Benchmark for C10H6O4 (Fdd2)

Volume
- calculated, r2SCAN+rVV10: 9.69 Å³/atom
- measured: 10.73 Å³/atom (293 K, diffraction)